Simulation summary

[PBEsol] Al2LaMgPt4 (#166): volume per atom = 18 A^3/atom
[r2SCAN] PtTe2 (#164), nickel on the platinum site, 1/9 substitution: substitution energy E_sub = 0.7 eV
[PBEsol] (11-20) delafossite CoO2Pd surface (#166), 8.4-Å-thick slab: WF = 4.6 eV [measured: CoO2Pd (R-3m): work function = 7.8 eV (single crystal, (0001) face, scanning tunnelling microscopy)]
[PBEsol] ordered Hg0.2Mg0.1Zn0.7Se0.2Te0.8 (#8): crystal density = 6.010 g/cm³, ⟨dNN⟩ = 2.605 Å, a = 35.37 Å, cell length b = 4.322 Å, cell length c = 7.472 Å, ∠(a, c) of the conventional cell = 94.10 deg
[PBEsol] TlPO3 (P21/c), (001) surface, 6.0 Å film: valence band maximum below the vacuum level = 6.8 eV
[PBEsol] Ni2TaV5 (#115): density of states within about 0.4 eV of the Fermi energy = 1.304 states/eV per atom, highest zone-center phonon frequency of the computed cell = 356.9 cm⁻¹, alloy formation enthalpy from the Pm-3n parent compounds Ta3Ni and V3Ni = 25.86 meV atom⁻¹
[r2SCAN] Zr4Ag3 (I4/mmm), (100) surface, 6.7 Å film: WF = 3.4 eV
[Stillinger-Weber (force field)] ordered Hg0.4Zn0.6S0.6Te0.4 (#8): G_Hill = 26.60 GPa, isotropic Young's modulus in the Voigt–Reuss–Hill (VRH) scheme = 71.31 GPa, highest zone-center phonon frequency of the computed cell = 426.5 cm⁻¹, ν_VRH = 0.340, polycrystalline longitudinal sound velocity = 4.188 km/s, S-wave velocity of the polycrystalline material = 2.061 km/s
[r2SCAN] Ga2Al3O8 (C2/m), (100) surface, 13.5 Å film: specific surface energy = 1.2 J/m^2
[r2SCAN] (11-20) La3NZn surface (#167), 10.6-Å-thick slab: density of states within about 0.2 eV of the Fermi energy = 0.763 states/eV per atom
[r2SCAN+SOC] Zr5Zn (P4/mmm): formation enthalpy = -0.1 eV/atom
[HSE06] ordered Ta0.5Nb1.5CN (#187), neutral tantalum-site vacancy, supercell size: 32 atoms: density of states within about 0.4 eV of the Fermi energy = 0.274 states/eV per atom
[PET-MAD-S 1.6 (machine-learned potential)] (100) Na2RbSe4Ta surface (#121), 7.5-Å-thick slab: specific surface energy = 0.2 J/m^2
[r2SCAN] Sn2SiGe3 (P1), Bi substituting for Ge (site 3 of 6), 1 in 12: a = 4.249 Å, cell length b = 7.382 Å, cell length c = 11.23 Å, average distance from the dopant site to its 4 nearest neighbors = 2.779 Å, change in average atomic volume = 3.991 %
[PET-MAD-S 1.6 (machine-learned potential)] Sc3Au3ZnSn2 (Amm2): incompressibility = 92 GPa
[PBEsol] Al2YZn2 (#139), gallium on the aluminum site, 1/10 substitution: substitution energy E_sub = -0.1 eV